Computed values

GGA-PBE gives ZrWMo2N4 (P-3m1) (-1.5% biaxial strain in the (11-20) plane, other dimensions held) (remark: doubtful: the k-mesh, or the interpolation on it, may be too coarse) an average DOS within approximately ±0.2 eV of the Fermi level of 0.380 states/eV per atom.
PBE+rVV10L gives ZrMoP2 (Imm2, No. 44) (under uniaxial strain of +1% in the [001] direction) an average DOS within approximately ±0.2 eV of the Fermi level of 0.292 states/eV per atom, a total energy per atom referenced to zero strain of 0.895 meV per atom and a uniaxial stress (+ tensile, − compressive) of 1.759 GPa.
revPBE predicts that AuAgSn3 (C2) has an average DOS within approximately ±0.2 eV of the Fermi level of 0.374 states/eV per atom.
GGA-PBE gives InS (Fm-3m) (on the lattice of InSe) an average DOS within approximately ±0.2 eV of the Fermi level of 0.576 states/eV per atom, an avg. Fermi velocity v_F of 6.705 10⁵ m/s, an elastic constant C11 of 17.18 GPa, an elastic constant C12 of 37.40 GPa and an elastic constant C44 of 19.40 GPa.
AM05 gives tetragonal moly disilicide (-2% (110) biaxial strain) an average DOS within approximately ±0.2 eV of the Fermi level of 0.081 states/eV per atom.
LAK predicts that Sr2CdGaBi4 (I-4m2, No. 119) has an average DOS within approximately ±0.2 eV of the Fermi level of 0.251 states/eV per atom.
GGA-PBEsol predicts that LaNi2BiSi (I4mm) has an average DOS within approximately ±0.2 eV of the Fermi level of 0.574 states/eV per atom.
GGA-PBE gives HfTaMoSi6 (P2, No. 3) an average DOS within approximately ±0.2 eV of the Fermi level of 0.284 states/eV per atom.
RPBE predicts that HfNiGe2 (Pmc2_1, No. 26) has an average DOS within approximately ±0.2 eV of the Fermi level of 0.555 states/eV per atom.
r²SCAN predicts that Hf2Ti3CN4 (R3m, No. 160) (-1% (0001) biaxial strain) has an average DOS within approximately ±0.2 eV of the Fermi level of 0.352 states/eV per atom.
LDA (VWN) gives rock salt columbium carbide an average DOS within approximately ±0.2 eV of the Fermi level of 0.362 states/eV per atom and an avg. Fermi velocity v_F of 8.155 10⁵ m/s.
GGA-PBE predicts that ScCuMn2S4 (P4/mmm) (at 4 GPa) has an average DOS within approximately ±0.2 eV of the Fermi level of 0.503 states/eV per atom, a spin polarization near the Fermi level of 31.11 % and a maximum spin magnetic moment on a single atom of 1.211 μB.
GGA-PBEsol gives La2TiRuO6 (P4/mmm, No. 123) an average DOS within approximately ±0.2 eV of the Fermi level of 0.261 states/eV per atom.
GGA-PBE gives CuAl2-type Zr2Ni (+0.8% (001) biaxial strain) an average DOS within approximately ±0.2 eV of the Fermi level of 1.117 states/eV per atom, a total energy per atom referenced to zero strain of 1.444 meV per atom and a mean in-plane stress σ_∥ (positive = tensile) of 1.489 GPa.
GGA-PBE gives V2WNb2C5 (R-3m, No. 166) (-1% (0001) biaxial strain) an average DOS within approximately ±0.2 eV of the Fermi level of 0.499 states/eV per atom.
DFT-LDA gives Ba2FeMoSe6 (I4/m, No. 87) (under an applied pressure of 4.5 GPa) (remark: doubtful) an average DOS within approximately ±0.2 eV of the Fermi level of 0.617 states/eV per atom, a spin polarization near the Fermi level of -57.57 % and a maximum spin magnetic moment on a single atom of 2.216 μB.
r²SCAN gives VWO5 (I4mm, No. 107) an average DOS within approximately ±0.2 eV of the Fermi level of 0.317 states/eV per atom.
DFT-LDA predicts that Rh3Co7 (P3m1) (+2% biaxial strain in the (0001) plane) has an average DOS within approximately ±0.2 eV of the Fermi level of 1.198 states/eV per atom, a spin polarization near the Fermi level of -15.06 % and a maximum spin magnetic moment on a single atom of 1.703 μB.
GGA-PBEsol gives TiMoCN (P3m1) (-1% uniaxial strain along [0001]) an average DOS within approximately ±0.2 eV of the Fermi level of 0.862 states/eV per atom, an avg. Fermi velocity v_F of 2.643 10⁵ m/s, a total energy per atom referenced to zero strain of 1.229 meV per atom and a uniaxial stress (+ tensile, − compressive) of -4.166 GPa.
r²SCAN predicts that NiZnInP (P3m1, No. 156) has an average DOS within approximately ±0.2 eV of the Fermi level of 0.364 states/eV per atom and an avg. Fermi velocity v_F of 7.597 10⁵ m/s.
PBE+U predicts that CuInF4 (Cmmm, No. 65) (shear strain of +3.6% between the [010] and [100] directions) (remark: doubtful) has an average DOS within approximately ±0.2 eV of the Fermi level of 0.203 states/eV per atom and a spin polarization near the Fermi level of -76.64 %.
DFT-LDA predicts that MnCoSn (P6_3/mmc, No. 194) has an average DOS within approximately ±0.2 eV of the Fermi level of 0.818 states/eV per atom, a spin polarization near the Fermi level of -16.83 % and a maximum spin magnetic moment on a single atom of 2.752 μB.
Experimentally, Sn (Fd-3m) has a C11 of 69 GPa (inelastic neutron scattering), a C12 of 29 GPa (diamond) and a C44 of 36 GPa (gray tin (α), single crystal). Experimentally, Sn (I41/amd) has a shear modulus of 17.2 GPa. Experimentally, Sn (tetragonal, I41/amd) has a Young's modulus of 54.3 GPa (polycrystal). GGA-PBEsol predicts that α-elemental tin (Fd-3m, No. 227) has an average DOS within approximately ±0.2 eV of the Fermi level of 0.063 states/eV per atom, a Voigt–Reuss–Hill shear modulus of 22.38 GPa, a modulus of elasticity (Hill average) of 57.13 GPa, an elastic constant C11 of 63.49 GPa, an elastic constant C12 of 32.09 GPa and an elastic constant C44 of 28.38 GPa.
rev-vdW-DF2 predicts that Pt (platinum) (under an applied pressure of 4 GPa) has an average DOS within approximately ±0.2 eV of the Fermi level of 1.817 states/eV per atom and an avg. Fermi velocity v_F of 4.221 10⁵ m/s.
GGA-PBE gives Pd2NiCd (Pmm2) an average DOS within approximately ±0.2 eV of the Fermi level of 0.942 states/eV per atom, an avg. Fermi velocity v_F of 2.756 10⁵ m/s, a spin polarization near the Fermi level of -34.80 % and a maximum spin magnetic moment on a single atom of 0.282 μB.
r²SCAN gives Si3C (R3m) an average DOS within approximately ±0.2 eV of the Fermi level of 0.155 states/eV per atom and an avg. Fermi velocity v_F of 6.408 10⁵ m/s.
PBE+D3 gives Pb2CGe (P3m1, No. 156) (remark: doubtful) an average DOS within approximately ±0.2 eV of the Fermi level of 0.348 states/eV per atom and an avg. Fermi velocity v_F of 4.230 10⁵ m/s.
DFT-LDA gives TiPdSi4 (Amm2, No. 38) (at the lattice parameters of TiNiSi4) an average DOS within approximately ±0.2 eV of the Fermi level of 0.564 states/eV per atom.
GGA-PBE predicts that VIr2NiSi4 (Pm, No. 6) (at the lattice parameters of TiIr2NiSi4) has an average DOS within approximately ±0.2 eV of the Fermi level of 0.492 states/eV per atom.
GGA-PBEsol gives PdNiSi2 (Pmn2_1, No. 31) (under uniaxial strain of +1% in the [001] direction) (remark: doubtful) an average DOS within approximately ±0.2 eV of the Fermi level of 0.250 states/eV per atom.
DFT-LDA gives CdSiCSe (P3m1) (on the lattice of CdSiCS) an average DOS within approximately ±0.2 eV of the Fermi level of 0.321 states/eV per atom and an avg. Fermi velocity v_F of 3.688 10⁵ m/s.
GGA-PBE predicts that VMoN2 (P6_3/mmc, No. 194) has an average DOS within approximately ±0.2 eV of the Fermi level of 0.308 states/eV per atom.